r²SCAN run on SnTi2 (Pnma, orthorhombic), (001) slab, thickness t = 17.1 Å finished: surface formation energy = 1.83 J m-2
PET-OMat-S (machine-learned potential) run on FePt3 (P4/mmm, tetragonal), Ti_Pt (site 2 of 2), substitution level 1/24 finished: substitution energy E_sub = -2.07 eV
rev-vdW-DF2 run on Al5Cu (P-3m1, trigonal), Ag_Cu, substitution level 1/4 finished: near-Fermi-level density of states (DOS, window half-width ≈ 0.4 eV) = 0.395 states/eV per atom
r²SCAN run on CaCd3O4 (P4/mmm, tetragonal) finished: near-Fermi-level density of states (DOS, window half-width ≈ 0.4 eV) = 0.034 states/eV per atom
MACE-MPA-0 (machine-learned potential) run on AlGe2Pt7 (I4/mmm, tetragonal) finished: K0 = 196 GPa
EAM (force field) run on AlNi4Pd2Ti5 (Imm2, orthorhombic) finished: polycrystalline transverse sound velocity = 2.208 km/s, elastic Debye temperature θD = 300.8 K
HSE run on AgAu3 (I4/mmm, tetragonal), In_Au (site 1 of 2), substitution level 1/24 finished: substitution energy E_sub = -0.55 eV
B3LYP run on SbSeI (Pnma), Te substituting for I, 8.33% Te finished: calculated largest energy gap near the Fermi level = 1.159 eV, net spin magnetisation per cell = 1 μB, maximum local spin moment = 0.403 μB [experiment: undoped SbSeI (Pnma): band gap 1.66 eV]
r²SCAN-L run on ordered Hf4.5Ti0.5N2 (P1, triclinic), long dopant–dopant distance (remark: doubtful: it includes the strain energy of another functional's geometry) finished: binding energy Eb of the defect pair (negative for attraction) = -0.023 eV
HSE run on Au3In2Pd (C2/m, monoclinic), (100) slab, thickness t = 5.9 Å (remark: doubtful: it includes the strain energy of another functional's geometry) finished: surface formation energy = 0.91 J m-2
HSE run on CsPbIBr2 (Pmn21) finished: volume = 42.7 Å^3/atom
HSE run on Cu2S3Zr (C2/m, monoclinic), (001) slab, thickness t = 19.2 Å finished: surface formation energy = 0.35 J m-2